PBE+U gives BaCr<sub>2</sub>O<sub>8</sub>Sb<sub>2</sub> (space group R-3) a heat of formation of -2.14 eV/atom.
MACE-MPA-0 (machine-learned potential) predicts that AgNaO<sub>6</sub>Ta<sub>2</sub> (space group R3) has a heat of formation of -2.49 eV/atom.
PBE gives yttrium orthotantalate (space group P-4m2) (remark: doubtful: it includes the strain energy of another functional's geometry) a heat of formation of -3.03 eV/atom. As measured, YTaO4 (M' monoclinic, P2/c) has a formation enthalpy of -2067 kJ/mol (powder, 298 K, oxide melt solution calorimetry with literature oxide enthalpies).
PBE+D3(BJ) gives Bi<sub>2</sub>Cd<sub>3</sub>Cl<sub>8</sub>S<sub>2</sub> (space group C2/m) a heat of formation of -0.97 eV/atom.
PET-OMat-S (machine-learned potential) predicts that Cl<sub>3</sub>I<sub>3</sub>Rb<sub>2</sub>Sn<sub>2</sub> (space group Pmmm) has a heat of formation of -1.27 eV/atom.
PBE+U predicts that Lu<sub>2</sub>NiO<sub>12</sub>Si<sub>4</sub> (space group C2/m) has a heat of formation of -3.31 eV/atom.
PET-OMat-S (machine-learned potential) gives MoNbS<sub>3</sub>Se (space group P3m1) (remark: doubtful: it includes the strain energy of another functional's geometry) a heat of formation of -0.85 eV/atom.
PET-MAD-S 1.6 (machine-learned potential) gives B<sub>2</sub>In<sub>2</sub>N<sub>3</sub>P (space group P3m1) (remark: doubtful: it includes the strain energy of another functional's geometry) a heat of formation of 0.30 eV/atom.
PET-MAD-S 1.6 (machine-learned potential) gives AlCuPt<sub>2</sub> (space group I-4m2) a heat of formation of -0.61 eV/atom.
MACE-MPA-0 (machine-learned potential) predicts that TiGe3O8 (space group C2/m) has a heat of formation of -2.12 eV/atom.
WC predicts that CoFeSi<sub>4</sub> (space group Imma) (remark: doubtful: it includes the strain energy of another functional's geometry) has a heat of formation of -0.43 eV/atom.
PBE predicts that FeNi<sub>3</sub>Pt (space group I4mm) has a heat of formation of -0.04 eV/atom.
PBEsol gives C<sub>2</sub>InLa<sub>6</sub>Mg (space group P4/mmm) a heat of formation of -0.18 eV/atom.
PBEsol predicts that In3GaSb2As2 (space group P3m1) has a heat of formation of -0.09 eV/atom.
rVV10+SOC gives GaTh (space group Pnma) a heat of formation of -0.52 eV/atom.
r2SCAN+rVV10 predicts that LaSe<sub>4</sub>V (space group P-6m2) has a heat of formation of -0.95 eV/atom.
r2SCAN gives In2PSb (space group P-4m2) a heat of formation of -0.25 eV/atom.
rVV10 gives Pb2OTe (space group P-4m2) a heat of formation of -0.15 eV/atom.
PBE+D3(BJ) predicts that Al<sub>4</sub>As<sub>3</sub>P (space group Pmm2) (remark: doubtful: it includes the strain energy of another functional's geometry) has a heat of formation of -0.46 eV/atom.
PET-OMat-S+D3(BJ) (machine-learned potential) gives Br<sub>4</sub>Cs<sub>3</sub>La<sub>3</sub>Si<sub>2</sub> (space group Cc) a heat of formation of -1.18 eV/atom.
SevenNet-0 (machine-learned potential) predicts that Cu<sub>2</sub>NiS<sub>3</sub> (space group P-6m2) has a heat of formation of -0.19 eV/atom.
optB88-vdW gives C<sub>2</sub>Ge<sub>2</sub>Pb<sub>3</sub>Sn (space group P3m1) (remark: doubtful: it includes the strain energy of another functional's geometry) a heat of formation of 0.82 eV/atom.
revTPSS predicts that FeCoPtNi (space group Pmmm) (remark: doubtful: it includes the strain energy of another functional's geometry) has a heat of formation of -0.15 eV/atom.
MACE-MPA-0 (machine-learned potential) gives C<sub>2</sub>TaV (space group P-6m2) a heat of formation of -0.35 eV/atom.
r2SCAN gives CrHfN<sub>2</sub> (space group P3m1) (remark: doubtful: it includes the strain energy of another functional's geometry) a heat of formation of -1.04 eV/atom.
PBE predicts that Sc3Fe2CoSn3 (space group P-62m) has a heat of formation of -0.35 eV/atom.
PET-OMat-S (machine-learned potential) predicts that Br<sub>3</sub>Cl<sub>3</sub>Ru<sub>2</sub> (space group Pm) (remark: doubtful: it includes the strain energy of another functional's geometry) has a heat of formation of -0.61 eV/atom.
MACE-MPA-0 (machine-learned potential) predicts that Ca<sub>2</sub>Ge<sub>2</sub>MgPb (space group I-4) has a heat of formation of -0.29 eV/atom.
MACE-MPA-0 (machine-learned potential) gives dimagnesium silicate (space group P-3m1) a heat of formation of -2.64 eV/atom. As measured, Mg2SiO4 (forsterite, Pnma) has a formation enthalpy of -2170.4 kJ/mol, or -3.2135 eV/atom (298.15 K).
PET-OMat-S (machine-learned potential) predicts that Pd<sub>2</sub>Zn<sub>3</sub> (space group P4/mmm) has a heat of formation of -0.45 eV/atom.
PBEsol gives half-Heusler PtSbSc a heat of formation of -1.19 eV/atom.
r2SCAN predicts that bulk Janus 3R-MoSSe (remark: doubtful: it includes the strain energy of another functional's geometry) has a heat of formation of -0.86 eV/atom.